Calculated properties

## CsKYTaO5 (P4/n)
DFT-r2SCAN results
average volume per atom: 17 A^3/atom

## Rb2CrF4 (Cmce, orthorhombic)
r²SCAN+U results
mass per unit volume: 3.93 g cm⁻³
decomposition energy ΔE_d (compound minus competing phases): 53 meV atom⁻¹

## HfTiCN (R3m, rhombohedral)
DFT-r2SCAN results
B_0: 264 GPa

## ReTcCl8 (Pc, monoclinic)
r²SCAN+rVV10 results
enthalpy of formation: -1.0 eV atom⁻¹

## Fe5Al3O12 (P1, triclinic)
DFT-r2SCAN results
total magnetic moment per atom: 0.2 μB/atom

## beta-Mg3As2 (P-3m1)
DFT-r2SCAN results
mass per unit volume: 3.51 g cm⁻³
decomposition energy ΔE_d (compound minus competing phases): 32 meV atom⁻¹
lab value: Mg3As2 (D5_3, Ia-3): density 3.165 g/cm³

## Ti4Mo2IrCu (P4/mmm)
DFT-r2SCAN results
shear modulus: 82 GPa
Young's modulus (Y): 215 GPa

## BaGa2Sb2O7 (R32, rhombohedral)
DFT-HSE06 results
theoretical E_g: 4.4 eV

## lutetium tellurate (P42/mnm, tetragonal)
DFT-PBE results
average volume per atom: 13 A^3/atom

## Mg3PoSe2 (I-4m2)
DFT-HSE06 results
theoretical lowest direct bandgap: 2.24 eV

## Hf2Al4C5 (R-3m, rhombohedral)
DFT-PBE results
average volume per atom: 12 A^3/atom

## Cu2Cd(CN)4 (C2/m, monoclinic)
DFT-r2SCAN results
total magnetic moment per atom: 0.0 μB/atom

## K2PtRuO6 (Imma)
DFT-r2SCAN results
maximum magnetic moment on an individual atom: 1.14 Bohr magnetons
magnetic polarization J: 0.00 T
absolute value of the spin polarization at E_F: 0.0 %
E(lowest non-FM order) − E(FM): -77.6 meV per magnetic atom

## KCoO2 (Pna21, orthorhombic)
r²SCAN+U results
theoretical lowest direct bandgap: 1.69 eV

## Ta2O3Cl3 (P4/mmm, tetragonal)
DFT-r2SCAN results
enthalpy of formation: -2.4 eV atom⁻¹

## titanium dioxide (Pnma, orthorhombic)
DFT-PBE results
mass per unit volume: 2.60 g cm⁻³
decomposition energy ΔE_d (compound minus competing phases): 12 meV atom⁻¹
cohesive energy (E_coh): 6.89 eV atom⁻¹
lab value: TiO2 (phase not stated): cohesive energy 435 kcal/mol; TiO2 (rutile, P42/mnm): density 4.23 g/cm³

## NaMnH3 (R-3m, rhombohedral)
r²SCAN+rVV10 results
total magnetic moment per atom: 0.0 μB/atom

## Sr5Sb3 (P63/mcm)
DFT-PBE results
average volume per atom: 37 A^3/atom
lab value: Sr5Sb3 (Pnma): volume 36.32 Å³/atom (130 K, diffraction)

## Cs4Ni2O5 (C2/m)
DFT-r2SCAN results
enthalpy of formation: -1.3 eV atom⁻¹

## La4Y7Mg7Cu2 (P4mm)
DFT-r2SCAN results
average volume per atom: 28 A^3/atom

## RbNa2AuO2 (Pnnm, orthorhombic)
DFT-PBE results
shear modulus: 17.2 GPa
Young's modulus (Y): 43 GPa

## HgZn2Cl6 (C222, orthorhombic)
r²SCAN+rVV10 results
enthalpy of formation: -1.2 eV atom⁻¹

## BeAuF4 (I4/mcm, tetragonal)
r²SCAN+rVV10 results
total magnetic moment per atom: 0.0 μB/atom

## SbB3O6 (C2)
r²SCAN+rVV10 results
B_0: 63 GPa

## SrHgSe2 (Pnma, orthorhombic)
DFT-HSE06 results
theoretical E_g: 2.4 eV

## Cs4HgP2 (R-3m, rhombohedral)
DFT-PBE results
mass per unit volume: 4.06 g cm⁻³
decomposition energy ΔE_d (compound minus competing phases): -58 meV atom⁻¹
cohesive energy (E_coh): 1.80 eV atom⁻¹

## Li4V5O8(AsO4)3 (Pm, monoclinic)
r²SCAN+U results
enthalpy of formation: -2.1 eV atom⁻¹

## CaUF6 (P-6)
DFT-r2SCAN results
maximum magnetic moment on an individual atom: 1.69 Bohr magnetons
magnetic polarization J: 0.00 T
E(lowest non-FM order) − E(FM): -5 meV per magnetic atom

## NaLiO (I4/mmm)
r²SCANh results
average volume per atom: 15 A^3/atom

## RbCuC2 (P42/mmc)
DFT-r2SCAN results
enthalpy of formation: 0.2 eV atom⁻¹

## Lu3Hf4Nb3O20 (P-1, triclinic)
r²SCANh results
total magnetic moment per atom: 0.0 μB/atom

## BaSrAt4 (Pm, monoclinic)
r²SCAN+rVV10 results
theoretical E_g: 3.2 eV